Computed values

At the r2SCAN level, a sheet of SnSi3H shows a calculated electronic band gap of 1.1 eV. At the MACE-MPA-0+D3(BJ) (machine-learned potential) level, lanthanum yttriate (LaYO3) [P3m1, No. 156] shows a formation energy of -3.7 eV per atom. At the PBEsol level, a neutral native hafnium interstitial in ordered Zr0.5Hf0.5O2 [P-4m2, No. 115] (24-atom simulation cell) shows a largest atomic shift in the host crystal of 0.216 Å. According to PBEsol, quartz-type aluminum orthoarsenate has an average volume per atom of 14 Å³/atom. Experimentally, AlAsO4 (P3121) has a volume of 13.66 Å³/atom (diffraction).